DFT results

| compound | symmetry | system | method | remark | result | experiment |
|---|---|---|---|---|---|---|
| wolframite-type scandium niobate | P2/c | K_Sc center, substituted fraction x = 1/8 | r2SCAN+rVV10 | doubtful | calculated largest spacing between adjacent energy levels near the Fermi level 2.666 eV | ScNbO4 (P2/c): optical gap = 4.8 eV (from a fit with excitons, not a Tauc plot, at room temperature, by diffuse reflectance, on a powder) |
| InSSb | Cm | two-dimensional structure, 1L | HSE06+D3 | doubtful | valence band maximum below the vacuum level 7.0 eV | - |
| L21 Cu2GaSc(110) | - | 10.8 Å thick film | r2SCAN meta-GGA | - | work function 3.9 eV | - |
| Sc3Zr intermetallic | P-6m2 | (11-20) surface, 4.9 Å thick film | r2SCAN+SOC | - | work function 3.1 eV | - |
| PdAgZnIn | F-43m | Ni substituting for Zn, 1 in 8 | r2SCAN meta-GGA | - | a-axis lattice constant 6.418 Å; doped-site bond distance d_avg, averaged over the 8 nearest neighbours 2.797 Å; volumetric strain based on volume per atom -0.777 % | - |
| Sc2HfP2 (scandium hafnium phosphide) | P4/mbm | (100) surface, 13.8 Å thick film | optB88-vdW | - | work function 4.1 eV | - |
| STeW | Imm2 | two-dimensional structure, 2-layer stack | GW (G₀W₀@r2SCAN) | - | calculated direct gap Eg,dir 1.814 eV | - |
| LaY4P5 | Immm | (001) surface, 10.0 Å film | r2SCAN meta-GGA | - | surface energy 1.6 J/m^2 | - |
| HfTiMoPd intermetallic | P4mm | (110) surface, 9.1 Å thick film | BLYP | doubtful: it includes the strain energy of another functional's geometry | surface energy 1.5 J/m^2 | - |
| InSnSb2 (indium tin antimonide) | R-3m | Mg_In center, substituted fraction x = 1/7 | r2SCAN meta-GGA | - | ΔE_sub -0.2 eV | - |
| V7Co intermetallic | I4/mmm | (100) surface, 10.3 Å thick film | r2SCAN meta-GGA | - | near-Fermi-level density of states (DOS, window half-width ≈ 0.2 eV) 1.007 states/eV per atom | - |
| BaCuSn | C2/m | (010) surface, 4.4 Å film | r2SCAN+SOC | - | work function 2.4 eV | - |